* SrPbU2O8 (space group R-3m, rhombohedral): r²SCAN+rVV10 compression modulus 153 GPa
* Cu2O3 (space group Fdd2, orthorhombic): r²SCAN+rVV10 compression modulus 129 GPa
* LuZr2CuGa2 (space group Cmcm), no spin: DFT (r2SCAN) compression modulus 102 GPa
* YCrO4 (space group I41/amd, tetragonal): r²SCAN+U compression modulus 138 GPa [observed: bulk modulus = 136 GPa (zircon, powder, 300 K, high-pressure XRD)]
* Ba2InO3Br (space group P4/nmm, tetragonal): r²SCAN+rVV10 compression modulus 67 GPa
* LiCaN (space group F-43m): DFT (r2SCAN) compression modulus 77 GPa
* skutterudite CoAs3 (space group Im-3, cubic): DFT (r2SCAN) compression modulus 124 GPa [observed: bulk modulus = 101 GPa (skutterudite)]
* Ba2TiMoO6 (space group I4/mmm, tetragonal): r²SCAN+U compression modulus 177 GPa
* Al2VO4(PO4) (space group P3121, trigonal): r²SCAN+U compression modulus 21 GPa
* Na3Ti6NbO16 (space group P21/m, monoclinic): r²SCAN+rVV10 compression modulus 59 GPa
* Cs3Ag3BiAs (space group R3m, rhombohedral): r²SCAN+rVV10 compression modulus 20 GPa
* VC (space group P63/mmc, hexagonal): DFT (r2SCAN) compression modulus 319 GPa
* La2Bi (space group I4/mmm, tetragonal): DFT (r2SCAN) compression modulus 48 GPa
* Mg2Cu3Zn (space group R-3m, rhombohedral): DFT (PBE) compression modulus 87 GPa
* GdCuSn (space group P63mc, hexagonal): DFT (r2SCAN) compression modulus 82 GPa
* RbK2Mo3As3 (space group P21/m, monoclinic): DFT (r2SCAN) compression modulus 24 GPa
* defect chalcopyrite CdGa2S4: DFT (r2SCAN) compression modulus 44 GPa
* BaPdF4 (space group I4/mcm, tetragonal): DFT (r2SCAN) compression modulus 62 GPa
* HoScO2Br2 (space group Pmmn, orthorhombic): r²SCAN+rVV10 compression modulus 41 GPa
* Ag2LaLuS4 (space group P-1): DFT (r2SCAN) compression modulus 53 GPa
* LaMg2Hg (space group Fm-3m, cubic): DFT (r2SCAN) compression modulus 48 GPa
* LuMnSi2 (space group Cmcm, orthorhombic): DFT (r2SCAN) compression modulus 127 GPa
* Ni4Zn3As (space group Im-3m, cubic): DFT (r2SCAN) compression modulus 170 GPa
* Mn2F5 (space group P-1, triclinic): r²SCAN+U compression modulus 68 GPa